Calculated properties

We ran DFT (PBE) on AgCuNiBi (F-43m) (at the lattice parameters of AgCuNiSn) and found that its DOS within ~0.2 eV of E_F is 0.342 states/eV per atom, its Fermi-surface average of v_F is 6.526 10⁵ m/s and its largest single-site spin moment (m_max) is 0.000 μ_B.

We ran rigid-ion Morse (force field) on Ba3TiO5 (I4/mcm) (-1% biaxial strain in the (110) plane) and found that its mean atomic volume is 18 Å3/atom.

When Si3C (P3m1) (under an applied pressure of 1.5 GPa) is calculated with r2SCAN meta-GGA, the DOS within ~0.4 eV of E_F is 0.217 states/eV per atom.

We ran DFT-LDA on wurtzite InN (+1% equibiaxial strain in (0001)) (remark: doubtful: it includes the strain energy of another functional's geometry) and found that its E_strained − E_unstrained is 4.393 meV/atom.

When PdCo3Si8 (Cmmm) is calculated with DFT-LDA, the theoretical bandgap energy is 0.0 eV.

When Hf3AlC2 (P63/mmc) (at the lattice parameters of Ta3AlC2) is calculated with DFT (PBEsol), the DOS within ~0.4 eV of E_F is 0.283 states/eV per atom.

When ordered Ba0.5Ca0.5TiO3 (Pmm2) is calculated with DFT (PBE) (remark: without LO-TO splitting), the highest-frequency Γ mode without LO–TO splitting is 710 cm^-1.

When LaPd3B (Pm-3m) (under an applied pressure of 4 GPa) is calculated with r2SCAN meta-GGA, the lattice constant a is 4.352 Å, the volumetric mass density is 9.447 g/cm3, the mean nearest-neighbour distance is 2.356 Å, the minimum first-shell distance around Pd is 2.176 Å, the longest center-to-vertex distance in the Pd coordination polyhedron is 2.176 Å and the volume change is -2.714 %. Measurements on LaPd3B (Pm-3m) at ambient pressure find a = 4.229 Å (diffraction).

We ran MACE-MPA-0 (machine-learned potential) on ordered In0.5Ga1.5O3 (Cm) and found that its mean atomic volume is 12 Å3/atom.

When Cu2SiO4 (I41/amd) (+0.8% equibiaxial strain in (001)) is calculated with DFT-LDA, the DOS within ~0.4 eV of E_F is 0.593 states/eV per atom and the largest single-site spin moment (m_max) is 0.000 μ_B.

When a sheet of InSbSeTe2 (on the lattice of BiSbSeTe2) is calculated with r2SCAN meta-GGA (remark: doubtful), the electron affinity χ is 4.9 eV.

When PbS (Fm-3m) (at the lattice parameters of PbSe) is calculated with r2SCAN meta-GGA, the mean nearest-neighbour distance is 3.089 Å and the average nearest-neighbor distance at the 6-coordinate S site is 3.089 Å.

When magnesite (MgCO3) is calculated with HSE06 hybrid DFT, the theoretical bandgap energy is 7.1 eV.

When wurtzite BeTe is calculated with MACE-MPA-0 (machine-learned potential), the formation energy from the elements is -0.4 eV per atom.

We ran r2SCAN meta-GGA on Pb3Hf2SnO9 (Pm) (on the lattice of Pb3Ti2SnO9) (remark: doubtful) and found that its harmonic average of the effective mass of holes over crystal directions is 0.682 m0.

We ran DFT-LDA on Pb8SnSiGe2 (I4/mmm) and found that its incompressibility is 49 GPa.

We ran DFT-LDA on HfNbCN (R3m) (uniaxially strained by +1.5% along [1-100]) and found that its mean atomic volume is 11 Å3/atom.

We ran MACE-MPA-0+D3(BJ) (machine-learned potential) on ordered BiTe0.5Se0.5 (P3m1) (+1.5% equibiaxial strain in (0001)) and found that its E_strained − E_unstrained is 2.528 meV/atom and its mean in-plane stress σ_∥ (positive = tensile) is 0.848 GPa.

When Cr2Si (P-3m1) (-1.6% biaxial strain in the (11-20) plane) is calculated with DFT (PBE) (remark: doubtful), the net magnetization is 0.6 μB per atom.

When ordered Sn0.25Si0.75 (P-3m1) (-1.5% equibiaxial strain in (10-10)) is calculated with PET-OMat-S (machine-learned potential), the softest optical mode frequency at q = 0 (negative if unstable) is 46.50 cm^-1.

We ran PBE+D3(BJ) on MoSeTe (P-6m2) and found that its mean atomic volume is 22 Å3/atom.

We ran SevenNet-0 (machine-learned potential) on Hf2TiNbN4 (Cmmm) (+1% (001) biaxial strain, out-of-plane dimension fixed) and found that its E_strained − E_unstrained is 4.385 meV/atom and its mean in-plane stress σ_∥ (positive = tensile) is 6.240 GPa.

We ran DFT (PBE) on ε-TiO and found that its mean atomic volume is 11 Å3/atom. Experiment gives TiO (Fm-3m) a volume of 9.89 Å³/atom (diffraction).

When Co4GeSi3 (R3) is calculated with GFN1-xTB (tight binding), the mean atomic volume is 12 Å3/atom.